Sr$_2$PbTiO$_6$ (space group P4mm) by PBEsol => C33 58.85 GPa, C44 47.98 GPa
ZrSSe (space group P3m1) by PBE+D3(BJ) => C33 47.59 GPa, C44 13.39 GPa
2H-AgGaO2 (space group P63/mmc) by PBE => C33 382.0 GPa, C44 16.44 GPa, Hill-averaged Poisson ratio 0.348
NiSnI₆ (nickel tin iodide) (space group R3, No. 146) by LDA => C33 33.56 GPa, C44 10.07 GPa, Hill-averaged Poisson ratio 0.273
TiBiO$_3$ (space group R$\bar{3}$) by PBE+D3(BJ) => C33 59.31 GPa, C44 24.31 GPa, Hill-averaged Poisson ratio 0.181
beta-silicon nitride (space group P6$_3$/m), P63/m starting geometry by LDA => C33 552.9 GPa, C44 97.25 GPa [measured: C33 574 GPa (single crystal, Brillouin scattering), C44 120 GPa (β, single crystal, single-crystal grains in sintered ceramic)]
ThNi2P2 (space group P4/nmm) by PBEsol => C33 277.8 GPa, C44 102.5 GPa, Hill-averaged Poisson ratio 0.305, polycrystalline longitudinal sound velocity 5.544 km/s, speed of sound (shear waves, polycrystal) 2.938 km/s, Debye temperature derived from elastic moduli 398.9 K
SiGe (space group I-4m2) by PW91 => C33 128.5 GPa, C44 64.87 GPa, Hill-averaged Poisson ratio 0.208, empirical Vickers hardness estimate 8.150 GPa, polycrystalline longitudinal sound velocity 6.224 km/s, speed of sound (shear waves, polycrystal) 3.779 km/s
CuAu-ordered GaAs$_{0.5}$P$_{0.5}$ (space group P$\bar{4}$m2) by PBEsol => C33 121.1 GPa, C44 60.65 GPa, Hill-averaged Poisson ratio 0.242, empirical Vickers hardness estimate 7.250 GPa, polycrystalline longitudinal sound velocity 5.433 km/s, speed of sound (shear waves, polycrystal) 3.171 km/s
tantalum phosphide (TaP) (space group P$\bar{6}$m2) by PBEsol => C33 447.9 GPa, C44 215.4 GPa
α-tungsten trioxide (space group P4/nmm) by PBEsol => C33 240.1 GPa, C44 60.79 GPa
ordered Ta$_{0.5}$Nb$_{0.5}$N (space group P$\bar{6}$) by PBEsol => C33 683.6 GPa, C44 195.9 GPa, Hill-averaged Poisson ratio 0.252, polycrystalline longitudinal sound velocity 7.129 km/s, speed of sound (shear waves, polycrystal) 4.103 km/s, Debye temperature derived from elastic moduli 605.6 K